DFT results

Crystal, Space group, Theory, Atomic volume [Å³ per atom], measured
TaP, No. 109, PET-OMAD-S (machine-learned potential), 15.5, -
Ag10P2S8ICl3, No. 8, PET-MAD-S 1.6 (machine-learned potential), 22.1, -
Sc3AlO6, R3, PBEsol, 10.7, -
ordered AlAs0.25P0.75, No. 221, PBE, 16.9, -
Pd2Pt2Cd8MgZn3, No. 42, PBE, 18.1, -
TaPO5, No. 12, PBE+U, 13.1, TaPO5 (P21/c): volume = 14.08 Å³/atom (diffraction)
Pb3Cd2Te5, C2/m, PBEsol, 30.5, -
NbRh, No. 123, PBEsol, 15.3, volume = 15.38 Å³/atom (diffraction)